{"compound": "tetragonal CoPd", "space_group": "P4/nmm", "method": "DFT (r2SCAN)", "average volume per atom [Å³ per atom]": 13.0}
{"compound": "tetragonal NbPt2Ni", "space_group": "I4/mmm", "method": "HISS", "average volume per atom [Å³ per atom]": 14.2}
{"compound": "SnS", "space_group": "Imm2", "lab value": "SnS (Pnma): volume = 24.31 Å³/atom (diffraction)", "method": "rev-vdW-DF2", "average volume per atom [Å³ per atom]": 24.6}
{"compound": "tetragonal ZrNbMo2Cr4C4", "space_group": "I4mm", "system": "external pressure of 5 GPa", "method": "hybrid DFT (HSE06)", "average volume per atom [Å³ per atom]": 11.1}
{"compound": "hexagonal Hf2N2Se", "space_group": "P63/mmc", "method": "DFT (PBEsol)", "average volume per atom [Å³ per atom]": 14.6}
{"compound": "trigonal MgLu2S3", "space_group": "P-3m1", "method": "DFT (r2SCAN)", "average volume per atom [Å³ per atom]": 18.9}
{"compound": "rhombohedral In2B2Al3As7", "space_group": "R3m", "method": "PET-OMat-S (machine-learned potential)", "average volume per atom [Å³ per atom]": 22.4}
{"compound": "HfTiPtS6", "space_group": "P3m1", "method": "vdW-DF3-opt2", "average volume per atom [Å³ per atom]": 19.8}
{"compound": "monoclinic Sr5N2Se2", "space_group": "C2/m", "system": "(001) in-plane biaxial strain of -3%", "method": "DFT (PBEsol)", "average volume per atom [Å³ per atom]": 24.8}
{"compound": "orthorhombic Ti4C3O", "space_group": "Cmmm", "method": "HSE12s", "average volume per atom [Å³ per atom]": 9.8}
{"compound": "tetragonal Pb4CdTe5", "space_group": "I4/mmm", "system": "(001) in-plane biaxial strain of -1%", "method": "DFT (r2SCAN)", "average volume per atom [Å³ per atom]": 33.0}
{"compound": "cubic HfAu4Zn", "space_group": "F-43m", "method": "OFR2", "average volume per atom [Å³ per atom]": 18.2}
{"compound": "orthorhombic Pt3Ge", "space_group": "Imma", "method": "hybrid DFT (HSE06)", "average volume per atom [Å³ per atom]": 15.2}
{"compound": "tetragonal Pt3Ni", "space_group": "P4/mmm", "system": "+0.8% [001] uniaxial strain", "method": "EAM (force field)", "average volume per atom [Å³ per atom]": 13.9}
{"compound": "tetragonal ordered CaZr0.5Ti0.5N2", "space_group": "P4mm", "method": "hybrid DFT (HSE06)", "average volume per atom [Å³ per atom]": 14.6}
{"compound": "In5P3Sb2", "space_group": "Imm2", "system": "+4.5% biaxial strain in the (001) plane", "method": "GAM", "average volume per atom [Å³ per atom]": 32.1}
{"compound": "monoclinic Ni3In2Te2", "space_group": "C2/m", "method": "PET-OMAD-S (machine-learned potential)", "average volume per atom [Å³ per atom]": 19.0}
{"compound": "Mo4AlGeC2", "space_group": "P-6m2", "method": "r2SCAN+rVV10", "average volume per atom [Å³ per atom]": 13.2}
{"compound": "Ba3Bi2N7", "space_group": "I4/mmm", "method": "MACE-MPA-0 (machine-learned potential)", "average volume per atom [Å³ per atom]": 18.8}
{"compound": "cubic LuRuZn4", "space_group": "F-43m", "method": "PET-OMAD-S (machine-learned potential)", "average volume per atom [Å³ per atom]": 14.7}
{"compound": "C5H5Cl3Ti", "space_group": "P21/m", "system": "at 1 GPa", "lab value": "C5H5Cl3Ti (P21/m) at ambient pressure: volume = 14.71 Å³/atom (296 K, diffraction)", "method": "r2SCAN+D3(BJ)", "average volume per atom [Å³ per atom]": 13.1}
{"compound": "orthorhombic TiCoSi", "space_group": "Pnma", "system": "(001) in-plane biaxial strain of -0.8%", "method": "DFT (PBEsol)", "average volume per atom [Å³ per atom]": 12.5}
{"compound": "beta-GaSe", "system": "+1% [0001] uniaxial strain", "lab value": "unstrained GaSe (P63/mmc): volume = 24.24 Å³/atom (diffraction)", "method": "HSE06+D3", "average volume per atom [Å³ per atom]": 25.3}
{"compound": "tetragonal Sc3Pd2Ag", "space_group": "P4/mmm", "method": "DFT (PBEsol)", "average volume per atom [Å³ per atom]": 18.1}